Computed values

Calculations on cubic PbRuO$_{3}$ [Pm-3m, no. 221] with PBEsol yield a DOS at the Fermi level of 0.585 states/eV per atom, a spin polarization near the Fermi level of -3.37 %, a Voigt–Reuss–Hill shear modulus of 68.46 GPa, a Young's modulus (Voigt–Reuss–Hill average) of 183.6 GPa, an elastic modulus C$_{11}$ of 301.3 GPa and an elastic modulus C$_{12}$ of 138.1 GPa.
With PBE, we obtain for cubic PbTiO$_{3}$ [Pm-3m, no. 221] (pressure: 20 GPa) a volume of 11 A^3/atom. When PbTiO3 (P4mm) at ambient pressure is measured, the volume is 12.66 Å³/atom (90 K, diffraction).
Calculations on monoclinic Sn$_{5}$Ge$_{7}$ [C2, no. 5] ((010)-plane biaxial strain: -1.5%) with PBEsol yield an energy relative to the unstrained structure of 3.173 meV/atom and a ⟨σ$_{∥}$⟩ (tension positive) of -1.301 GPa.
Calculations on ZrPdGe2 [Pmc21] with PBEsol yield a ρ of 8.230 g/cm^3, a mean distance to the closest neighbouring atom of 2.598 angstrom, a cell parameter a of 3.090 angstrom, a b-axis lattice constant of 7.032 angstrom, a unit-cell parameter c of 6.369 angstrom and a mean bond length between the Pd site and its 6 nearest neighbours of 2.594 angstrom.
Calculations on SiGe [R-3m] with PBE (remark: without LO-TO splitting) yield a highest Γ-point phonon frequency of 469 cm⁻¹. As measured, Si0.5Ge0.5 (diamond-type random alloy, Fd-3m) has a highest zone-centre phonon of 490 cm⁻¹ (film, 300 K, Raman scattering).
With PBEsol, we obtain for monoclinic Li$_{2}$IrO$_{3}$ [C2/m, no. 12] a volume of 13 A^3/atom.
With SevenNet-0 (machine-learned potential), we obtain for CdZn5S3Se3 [Cm] (-1.5% biaxial strain in the (001) plane) a volume of 23 A^3/atom.
Calculations on MoTaS2Se2 [P-6m2] with PBE+D3(BJ) yield a calculated bandgap energy of 0.0 eV.
With PBE, we obtain for Ni3S2 [R32] a density of states within about 0.2 eV of the Fermi energy of 0.420 states/eV per atom.
Calculations on monoclinic HfMoS$_{4}$ [Pm, no. 6] ((001)-plane biaxial strain: -2%) with PBE+D3(BJ) yield a longest Hf–neighbour distance in the first coordination sphere of 2.550 angstrom and an out-of-plane strain normal to (001) of 1.055 %.
Calculations on hexagonal NbPBr [P-6m2, no. 187] with PBE+D3(BJ) yield a cell parameter a of 3.262 angstrom, a unit-cell parameter c of 12.57 angstrom, a ρ of 5.843 g/cm^3, a mean distance to the closest neighbouring atom of 2.582 angstrom, a shortest bond length from P to its first coordination sphere of 2.513 angstrom and a longest P–neighbour distance in the first coordination sphere of 2.513 angstrom.
Calculations on monoclinic Pb$_{4}$Zn$_{2}$SeTe$_{5}$ [Pm, no. 6] ((010)-plane biaxial strain: -2.4%) with PBEsol yield a calculated bandgap energy of 0.4 eV.